First-principles data

r²SCAN predicts that Ba3Cd4Au4 in Immm has a crystal density of 9.120 g/cm³, an average nearest-neighbour interatomic distance of 3.026 Å, a length of lattice vector a of 4.640 Å, a lattice constant b of 8.209 Å, a lattice constant c of 15.77 Å and a mean nearest-neighbour (NN) distance of cadmium for a coordination number of 10 of 3.241 Å.
r²SCAN predicts that Ag4Cu10NiPt in Pm has a crystal density of 10.37 g/cm³, an average nearest-neighbour interatomic distance of 2.563 Å, a length of lattice vector a of 4.592 Å, a lattice constant b of 2.693 Å, a lattice constant c of 17.15 Å and a ∠(a, c) of the conventional cell of 94.48 deg.
r²SCAN predicts that Al3CoHfNi2Zr2 in Amm2 has a crystal density of 7.296 g/cm³, an average nearest-neighbour interatomic distance of 2.558 Å, a length of lattice vector a of 3.512 Å, a lattice constant b of 11.76 Å, a lattice constant c of 6.817 Å and a mean nearest-neighbour (NN) distance of zirconium for a coordination number of 11 of 2.862 Å.
r²SCAN predicts that Ga5N3S3 in Pmm2 has a crystal density of 4.874 g/cm³, an average nearest-neighbour interatomic distance of 2.053 Å, a length of lattice vector a of 3.375 Å, a lattice constant b of 10.28 Å, a lattice constant c of 4.782 Å and a mean nearest-neighbour (NN) distance of sulfur for a coordination number of 2 of 2.245 Å.
r²SCAN gives Mn10FeNiCo8 in I4/mmm (remark: doubtful) a crystal density of 8.110 g/cm³, an average nearest-neighbour interatomic distance of 2.466 Å, a length of lattice vector a of 4.034 Å, a lattice constant c of 28.57 Å, a mean nearest-neighbour (NN) distance of iron for a coordination number of 8 of 2.501 Å and a mean nearest-neighbour (NN) distance of nickel for a coordination number of 8 of 2.501 Å.
r²SCAN gives Co2MnNi2Pt4 in Immm a crystal density of 14.82 g/cm³, an average nearest-neighbour interatomic distance of 2.566 Å, a length of lattice vector a of 3.736 Å, a lattice constant b of 7.962 Å, a lattice constant c of 8.066 Å and a mean nearest-neighbour (NN) distance of nickel for a coordination number of 12 of 2.637 Å.
r²SCAN gives Au2Co2HfTi3 in Cm a crystal density of 10.94 g/cm³, an average nearest-neighbour interatomic distance of 2.486 Å, a length of lattice vector a of 10.82 Å, a lattice constant b of 8.465 Å, a lattice constant c of 6.213 Å and a ∠(a, c) of the conventional cell of 117.2 deg.
HSE gives CdMg3S3Se3Zn2 in Cm a crystal density of 3.771 g/cm³, an average nearest-neighbour interatomic distance of 2.441 Å, a length of lattice vector a of 15.07 Å, a lattice constant b of 4.062 Å, a lattice constant c of 9.671 Å and a ∠(a, c) of the conventional cell of 105.1 deg.
r²SCAN gives O12Te3W in R-3 a crystal density of 6.691 g/cm³, an average nearest-neighbour interatomic distance of 1.906 Å, a length of lattice vector a of 4.990 Å, a lattice constant c of 26.19 Å, a mean nearest-neighbour (NN) distance of tellurium for a coordination number of 6 of 1.910 Å and a mean nearest-neighbour (NN) distance of tungsten for a coordination number of 6 of 1.905 Å.
r²SCAN gives AlAs4BGa6N4 in P1 a crystal density of 5.417 g/cm³, an average nearest-neighbour interatomic distance of 1.975 Å, a length of lattice vector a of 6.713 Å, a lattice constant b of 6.774 Å, a lattice constant c of 7.047 Å and an average B nearest-neighbor distance of 1.558 Å.
r²SCAN predicts that Au5Hg2Pd2 in C2/m has a crystal density of 16.65 g/cm³, an average nearest-neighbour interatomic distance of 2.868 Å, a length of lattice vector a of 9.275 Å, a lattice constant b of 4.105 Å, a lattice constant c of 8.896 Å and a ∠(a, c) of the conventional cell of 109.7 deg.
GGA-PBEsol predicts that Cu5Fe2NiPt2 in Pm has a crystal density of 11.88 g/cm³, an average nearest-neighbour interatomic distance of 2.518 Å, a length of lattice vector a of 4.526 Å, a lattice constant b of 2.621 Å, a lattice constant c of 10.46 Å and a ∠(a, c) of the conventional cell of 98.10 deg.
r²SCAN predicts that LaPS2Y2 in P1 has a crystal density of 4.901 g/cm³, an average nearest-neighbour interatomic distance of 2.793 Å, a length of lattice vector a of 6.985 Å, a lattice constant b of 6.992 Å, a lattice constant c of 6.992 Å and a mean nearest-neighbour (NN) distance of yttrium for a coordination number of 6 of 2.827 Å.
r²SCAN predicts that Al2NiPt5 in I4/mmm has a crystal density of 15.89 g/cm³, an average nearest-neighbour interatomic distance of 2.704 Å, a length of lattice vector a of 5.500 Å, a lattice constant c of 7.517 Å, a mean nearest-neighbour (NN) distance of nickel for a coordination number of 12 of 2.720 Å and a mean nearest-neighbour (NN) distance of platinum for a coordination number of 12 of 2.720 Å.
r²SCAN gives MnP-type PdSi in Pnma a crystal density of 7.565 g/cm³, an average nearest-neighbour interatomic distance of 2.436 Å, a length of lattice vector a of 5.568 Å, a lattice constant b of 3.457 Å, a lattice constant c of 6.135 Å and a mean nearest-neighbour (NN) distance of palladium for a coordination number of 10 of 2.666 Å. As measured, it has a density of 7.76 g/cm³ (MnP type) and a = 5.599, b = 3.381, c = 6.133 Å (diffraction, on the paper's own axes).
r²SCAN gives Ag8GaIn2 in C2/m a crystal density of 9.747 g/cm³, an average nearest-neighbour interatomic distance of 2.887 Å, a length of lattice vector a of 9.382 Å, a lattice constant b of 4.066 Å, a lattice constant c of 10.78 Å and a ∠(a, c) of the conventional cell of 105.6 deg.